Calculated properties

| compound | symmetry | system | functional | remark | volume [Å³/atom] | lab value |
|---|---|---|---|---|---|---|
| titanium dioxide | P3121 | (0001) biaxial strain, ε = +2.4% | GFN1-xTB (tight binding) | - | 17 | unstrained TiO2 (P42/mnm): volume = 10.38 Å³/atom (diffraction) |
| FeSe | P63/mmc | - | DFT (PBEsol) | - | 15 | volume = 17.02 Å³/atom (diffraction) |
| In2Ga3Al3N8 | Pm | ordered Pm structure with 43% unlike-atom pairs | PET-OMat-S (machine-learned potential) | - | 12 | - |
| La2NP | R-3m | +0.5% biaxial strain in the (0001) plane | DFT (PBE) | - | 23 | - |
| CuPd5P2As2 | Fmm2 | (010) biaxial strain, ε = +1.2% | DFT (PBEsol) | - | 18 | - |
| Sr3TiMoO7 | I4mm | (100) biaxial strain, ε = +2% | DFT (PBE) | - | 14 | - |
| TaWCr2P4 | Amm2 | P = 3 GPa | SevenNet-0 (machine-learned potential) | doubtful: it relaxed to a cell whose proportions differ from the given one's by over 8% | 13 | - |
| CdGeSb2Se5 | P3m1 | - | rev-vdW-DF2 | - | 25 | - |
| Pt4SSe4Te3 | P3m1 | (0001) biaxial strain, ε = -0.75% | PBE+D3(BJ) | - | 21 | - |
| GaAl4Sb5 | Cm | (100) biaxial strain, ε = -2.4% | PET-OMat-S (machine-learned potential) | - | 29 | - |
| Li2TaO2 | P-3m1 | - | PET-OMAD-S (machine-learned potential) | - | 9 | - |
| Hf2TiMoSi4 | Pmmm | P = 16 GPa | DFT (PBE) | - | 15 | - |
| MoSeTe | P-6m2 | -1% biaxial strain in the (0001) plane | rev-vdW-DF2 | - | 22 | - |
| Ga2AlN3 | P3m1 | P3m1 order with 33% unlike pairs | WC | - | 11 | - |
| Sr2ZrTiO6 | P4/mmm | - | SevenNet-l3i5 (machine-learned potential) | - | 14 | - |
| Pb2STe | C2/m | -1.5% uniaxial strain parallel to [001] | PET-OMat-S (machine-learned potential) | - | 31 | - |